BiSbSe3 in Cm by PBE+D3(BJ) => density 7.045 g/cm³, mean distance to the nearest neighbour 2.721 Å, lattice constant a 14.61 Å, lattice constant b 4.002 Å, lattice constant c 9.174 Å, β of the conventional cell 93.84 °
Zr2LaNaO6 in Pmma, Pmma-ordered, unlike-pair fraction 67% by LDA => calculated band gap 3.5 eV
rock-salt TaC in Fm-3m by PBE => density of states within about 0.2 eV of the Fermi level 0.323 states/eV per atom, mean Fermi velocity 9.422 10⁵ m/s
SbVSe4 in P-6m2, (0001)-plane biaxial strain: +2% by PBE+D3(BJ) => density of states within about 0.2 eV of the Fermi level 0.500 states/eV per atom, spin polarisation near the Fermi level -10.31 %, largest spin moment on one atom 1.015 μB, energy relative to the unstrained cell 6.342 meV/atom, mean in-plane stress, positive in tension 1.931 GPa
zirconium orthosilicate in Imm2 by HSE06@PBE => calculated smallest direct gap 6.474 eV
half-Heusler BiNiSc by GW (G0W0@PBE) => calculated band gap 0.5 eV
NbTaNa2O6 in P4/m by PBEsol => calculated band gap 1.9 eV
Cd4Sn2S4TeSe in Amm2 by PET-OMAD-S (machine-learned potential) => shear modulus (Hill average) 17.40 GPa, Young's modulus (Hill average) 46.49 GPa, Poisson's ratio (Hill average) 0.336, longitudinal speed of sound in a polycrystal 3.373 km/s, transverse speed of sound in a polycrystal 1.677 km/s, elastic Debye temperature 197.5 K
ScVMnCo in P4mm by LDA => mean Fermi velocity 2.349 10⁵ m/s
Ir3CoHf4Sb4 in P-43m by PBEsol => formation energy -0.9 eV per atom
IrPtSi in Pm by PBEsol => mean distance from the Ir site to its first shell of neighbours 2.613 Å
rock-salt HfN in Fm-3m by r2SCAN+SOC (remark: without LO-TO splitting) => highest zone-center phonon frequency 492 cm⁻¹
sodium tetrathiophosphate in I-43m, uniaxial [111] strain of +3% by optB88-vdW => volume 21 Å³ per atom [measured: unstrained Na3PS4 (P-421c): volume = 21.44 Å³/atom (300 K, diffraction)]
Pb2BaS3 in P-3m1 by PBEsol => elastic constant C33 80.02 GPa, elastic constant C44 44.22 GPa
C3Si2 in R3m, -2% biaxial strain in the (11-20) plane by MEAM (force field) => volume 9 Å³ per atom
SnNi2Sc2S in R3m by PET-OMat-S (machine-learned potential) => volume 18 Å³ per atom
CuNiCo in Cm, uniaxial [010] strain of -1% by EAM (force field) => volume 11 Å³ per atom
Mg2AsCl in R3m, with the lattice vectors of Mg2PCl by PBE+D3(BJ) => lowest optical phonon at the zone centre (negative if imaginary) 48.34 cm⁻¹
KCdSb in P4/nmm by r2SCAN+D4 => elastic constant C44 10.16 GPa, Poisson's ratio (Hill average) 0.276, longitudinal speed of sound in a polycrystal 3.077 km/s, transverse speed of sound in a polycrystal 1.712 km/s, elastic Debye temperature 179.4 K [measured: longitudinal speed of sound = 2.688 km/s (tetragonal, ceramic, 300 K, ultrasonic echometer), transverse speed of sound = 1.565 km/s (tetragonal, ceramic, 300 K, ultrasonic echometer)]
SrSnSe2 in Fd-3m by PBEsol => hole mass (harmonic mean over directions) 0.683 m_e
CrFeNiCu in P4mm by PBEsol => density of states within about 0.2 eV of the Fermi level 1.011 states/eV per atom, mean Fermi velocity 2.503 10⁵ m/s, spin polarisation near the Fermi level -23.34 %, largest spin moment on one atom 2.260 μB
CoAl in P63/mmc, no spin by PBEsol => volume 12 Å³ per atom
InAg3O2 in Cmce, -1.5% biaxial strain in the (100) plane by PBEsol => longest distance from Ag to its first shell of neighbours 2.057 Å
defect chalcopyrite CdAl2Te4 in I-4, +3% biaxial strain in the (001) plane by r2SCAN+rVV10 => hole mass (harmonic mean over directions) 0.332 m_e